[PBEsol] LaInO3 (P63/mmc), -1% uniaxial strain along [11-20]: static k value = 23; vs expt.: unstrained LaInO3 (orthorhombic perovskite, Pnma): static permittivity = 23.7 (single crystal)
[PBEsol] Be3Zn2O5 (R3m, No. 160): static k value = 9
[PBEsol] CdAlGaSe2Te2 (C2, No. 5): static k value = 11
[PBEsol] Be2Zn4S2TeSe3 (C2): static k value = 10
[r2SCAN] Rb2Sc2F4Br3Cl (I4mm, No. 107), biaxially strained by -3% in the (001) plane: static k value = 7
[PBEsol] dimagnesium silicate (Mg2SiO4) (Cmc21, No. 36), at 20 gigapascals: static k value = 11; vs expt.: Mg2SiO4 (forsterite, Pnma) at ambient pressure: static permittivity = 6.4 (293 K)
[PBEsol] aluminium niobate (AlNbO4) (Pnc2, No. 30): static k value = 23; vs expt.: AlNbO4 (C2/m): static permittivity = 12 (ceramic, microwave frequency)
[r2SCAN] ordered InAl0.5Ga0.5BN3 (P1, No. 1), at 3 gigapascals: static k value = 11
[r2SCAN] KLu2TaO6 (C2/m, No. 12): static k value = 16
[PBEsol] ordered Mg0.25Cd0.5Zn0.25S0.25Se0.75 (Pm, No. 6) (remark: doubtful): static k value = 10
[PBEsol] magnesium silicon arsenide (MgSiAs2) (Pna21, No. 33): static k value = 12
[PBEsol] zinc(II) selenide (ZnSe) (P42/mnm, No. 136): static k value = 10; vs expt.: ZnSe (F-43m): static permittivity = 9.25 (300 K)